GGA-PBEsol gives VNbC (P3m1) (keeping the TaNbC lattice) a polycrystalline longitudinal sound velocity of 5.737 km/s, a S-wave velocity of the polycrystalline material of 3.156 km/s and a Debye temperature derived from elastic moduli of 437.5 K.
PET-OMAD-S (machine-learned potential) predicts that L12 Pt3Sn (Pm-3m) (at 9 GPa) has a polycrystalline longitudinal sound velocity of 4.321 km/s, a S-wave velocity of the polycrystalline material of 2.010 km/s and a Debye temperature derived from elastic moduli of 271.0 K.
GGA-PBEsol predicts that NiOs$_{3}$Al$_{4}$ (Im$\bar{3}$m) has a polycrystalline longitudinal sound velocity of 5.649 km/s, a S-wave velocity of the polycrystalline material of 2.995 km/s and a Debye temperature derived from elastic moduli of 422.6 K.
GGA-PBEsol predicts that AlCo$_{2}$Ag (P4/mmm) has a polycrystalline longitudinal sound velocity of 5.623 km/s, a S-wave velocity of the polycrystalline material of 2.853 km/s and a Debye temperature derived from elastic moduli of 409.5 K.
SevenNet-0 (machine-learned potential) gives B2 YZn (Pm-3m) a polycrystalline longitudinal sound velocity of 3.966 km/s, a S-wave velocity of the polycrystalline material of 1.908 km/s and a Debye temperature derived from elastic moduli of 224.6 K. When YZn (Pm-3m) is measured, the Debye temperature is 307 K (from the elastic constants, on a single crystal).
GGA-PBE predicts that PtAuCu$_{6}$ (Fm$\bar{3}$m) has a polycrystalline longitudinal sound velocity of 4.375 km/s, a S-wave velocity of the polycrystalline material of 2.188 km/s and a Debye temperature derived from elastic moduli of 308.2 K.
PET-OMAD-S (machine-learned potential) predicts that NaCl-type titanium monoboride has a polycrystalline longitudinal sound velocity of 7.720 km/s, a S-wave velocity of the polycrystalline material of 3.898 km/s and a Debye temperature derived from elastic moduli of 579.6 K. When TiB (Pnma) is measured, the Debye temperature is 662 K (calorimetric, traces of TiB2, low-temperature specific heat).
PET-OMAD-S (machine-learned potential) gives Li$_{2}$AgAl (F$\bar{4}$3m) a polycrystalline longitudinal sound velocity of 4.644 km/s, a S-wave velocity of the polycrystalline material of 2.554 km/s and a Debye temperature derived from elastic moduli of 342.8 K.
GGA-PBEsol gives Na$_{2}$In$_{2}$SeS$_{3}$ (Cm) a polycrystalline longitudinal sound velocity of 4.477 km/s, a S-wave velocity of the polycrystalline material of 2.585 km/s and a Debye temperature derived from elastic moduli of 307.4 K.
GGA-PBEsol gives Ba$_{2}$SrAl$_{3}$Si$_{3}$H$_{3}$ (R3) a polycrystalline longitudinal sound velocity of 5.418 km/s, a S-wave velocity of the polycrystalline material of 3.340 km/s and a Debye temperature derived from elastic moduli of 406.0 K.
PET-OMAD-S (machine-learned potential) predicts that B2 ScZn (Pm-3m) has a polycrystalline longitudinal sound velocity of 5.046 km/s, a S-wave velocity of the polycrystalline material of 2.843 km/s and a Debye temperature derived from elastic moduli of 359.5 K.
PET-OMAD-S (machine-learned potential) predicts that half-Heusler ScPtSb has a polycrystalline longitudinal sound velocity of 4.353 km/s, a S-wave velocity of the polycrystalline material of 2.359 km/s and a Debye temperature derived from elastic moduli of 284.3 K.
PET-OMAD-S (machine-learned potential) predicts that B1 lanthanum monosulfide has a polycrystalline longitudinal sound velocity of 4.953 km/s, a S-wave velocity of the polycrystalline material of 2.262 km/s and a Debye temperature derived from elastic moduli of 260.6 K. As measured, it has a Debye temperature of 276 K (NaCl type, calorimetric, from specific heat at helium temperatures).
PET-OMAD-S+D3(BJ) (machine-learned potential) gives barium chloride (Fm$\bar{3}$m) (keeping the SrCl$_{2}$ lattice) a polycrystalline longitudinal sound velocity of 4.173 km/s, a S-wave velocity of the polycrystalline material of 1.378 km/s and a Debye temperature derived from elastic moduli of 156.6 K.
GGA-PBEsol gives Zr$_{2}$TaB$_{6}$ (R$\bar{3}$m) a polycrystalline longitudinal sound velocity of 8.455 km/s, a S-wave velocity of the polycrystalline material of 5.340 km/s and a Debye temperature derived from elastic moduli of 820.5 K.
GGA-PBEsol gives In$_{4}$PN$_{3}$ (P$\bar{4}$3m) a polycrystalline longitudinal sound velocity of 5.143 km/s, a S-wave velocity of the polycrystalline material of 2.585 km/s and a Debye temperature derived from elastic moduli of 331.2 K.